Computed values

Compound	Space group	System	Functional	Remark	Result	measured
Ga₂NP	P6̄m2	-	PBE+D3(BJ)	-	volume 19.5 Å³/atom	-
CaCdS₂O₈	Amm2	+1.2% strain applied along the [100] axis	GGA-PBEsol	-	lattice constant a 7.012 Å; lattice constant b 6.900 Å; lattice constant c 6.186 Å; density 3.824 g/cm³; mean distance to the nearest neighbour 1.628 Å; shortest distance from O to its first shell of neighbours 1.482 Å	-
CdMg₂O₃	P3m1	-	GGA-PBE	-	calculated smallest direct gap 1.030 eV	-
B₅P₃Sb₂	R3m	-	PET-OMAD-S (machine-learned potential)	without LO-TO splitting	top optical phonon 776 cm-1	-
titanium monoselenide	P6₃/mmc	under biaxial strain of +2.4% in the (0001) plane	GGA-PBEsol	-	lattice constant a 3.438 Å; lattice constant c 6.635 Å; density 6.202 g/cm³; mean distance to the nearest neighbour 2.587 Å; shortest distance from Ti to its first shell of neighbours 2.587 Å; longest distance from Ti to its first shell of neighbours 2.587 Å	unstrained TiSe (NiAs type (B8), P63/mmc): a = 3.56, c = 6.22 Å
InGaZnO4	R3m	+1.6% biaxial strain in the (0001) plane	vdW-DF-cx	-	calculated smallest direct gap 1.156 eV	unstrained InGaZnO4 (R-3m): band gap 3.5 eV (single crystal)
InGa3P4	R3m	-	GGA-PBE	-	hole mass (harmonic mean over directions) 0.227 m_e	-
cubic ZrO2	Fm-3m	-	GGA-PBE	-	volume 11.2 Å³/atom	volume 10.99 Å³/atom (diffraction)
MgHgZn2S4	P3m1	-2.4% biaxial strain in the (0001) plane	GGA-PBE	-	volume 21.8 Å³/atom	-
ordered Mg₀.₂₅Zn₀.₇₅S	P3m1	under biaxial strain of +1% in the (0001) plane	MACE-MPA-0+D3(BJ) (machine-learned potential)	without LO-TO splitting	top optical phonon 364 cm-1	-
V₂Te₃	P3̄1c	-	GGA-PBEsol	-	density 7.012 g/cm³; mean distance to the nearest neighbour 2.698 Å; lattice constant a 6.674 Å; lattice constant c 11.90 Å; mean distance from the V site to its first shell of neighbours 2.737 Å	-
Zn₇S₄Se₃	R3m	under biaxial strain of +0.8% in the (0001) plane	MACE-MPA-0 (machine-learned potential)	-	volume 21.9 Å³/atom	-
KAs4O6I	P6/mmm	+1% biaxial strain in the (0001) plane	GGA-PBE	-	strain normal to the (0001) plane -0.647 %	-
tetragonal calcium titanate	-	under biaxial strain of -2% in the (001) plane	PET-MAD-S 1.6 (machine-learned potential)	-	energy relative to the unstrained cell 9.466 meV/atom; mean in-plane stress, positive in tension -7.012 GPa	-
Ge2Sc2Te5	Cm	-	r²SCAN	doubtful: it includes the strain energy of another functional's geometry	energy of formation -0.77 eV/atom	-
SnSi₅C₆	R3	under biaxial strain of -0.8% in the (0001) plane	GGA-PBEsol	-	strain normal to the (0001) plane 0.202 %	-